At the DFT-PBEsol level, As1 Sc2 Se1 in R-3m, #166 shows a phonon-limited resistivity at 300 K of 18.0 μΩ cm.
At the DFT (r2SCAN) level, YbCd2Sn in P4/mmm shows a phonon-limited resistivity at 300 K of 14.7 μΩ cm.
At the DFT-PBEsol level, As2 Ba1 Ir1 Ru1 in I-4m2, #119 shows a phonon-limited resistivity at 300 K of 46.5 μΩ cm.
At the DFT-PBEsol level, Sn1 Zr7 in P4/mmm, #123 shows a phonon-limited resistivity at 300 K of 92.3 μΩ cm.
According to DFT (r2SCAN), Au5 Cd1 in P-62m, #189 has a phonon-limited resistivity at 300 K of 5.6 μΩ cm.
According to DFT-PBEsol, NaHfZrTe3 in R3m has a phonon-limited resistivity at 300 K of 80.3 μΩ cm.
At the DFT-PBEsol level, CaYTe2 in P4/mmm shows a phonon-limited resistivity at 300 K of 26.6 μΩ cm.
At the DFT-PBEsol level, Al1 Mo1 Si1 in Fdd2, #43 shows a phonon-limited resistivity at 300 K of 31.2 μΩ cm.
According to DFT (r2SCAN), AuCu3-type YIn3 in Pm-3m, #221 has a phonon-limited resistivity at 300 K of 13.3 μΩ cm. In experiments on YIn3 (Pm-3m), the resistivity is 8 μΩ cm (single crystal, 295 K, four-wire resistance).
At the DFT-PBEsol level, Cr2CN in P-6m2 shows a phonon-limited resistivity at 300 K of 6.9 μΩ cm.
At the DFT (r2SCAN) level, fluorite-type ScH2 shows a phonon-limited resistivity at 300 K of 14.8 μΩ cm.
According to DFT-PBEsol, Pd5PbSi in P4/mmm has a phonon-limited resistivity at 300 K of 13.4 μΩ cm.
At the DFT (r2SCAN) level, Ba2 Ir1 N2 Pt1 in P4/mmm, #123 shows a phonon-limited resistivity at 300 K of 4.1 μΩ cm.
At the DFT (r2SCAN) level, Li7 Pd2 in P-3m1, #164 shows a phonon-limited resistivity at 300 K of 14.5 μΩ cm.
At the DFT (r2SCAN) level, Ca3SnH in Pm-3m shows a phonon-limited resistivity at 300 K of 26.2 μΩ cm.
At the DFT (r2SCAN) level, Be2 Co1 Cu1 in P4/mmm, #123 shows a phonon-limited resistivity at 300 K of 6.4 μΩ cm.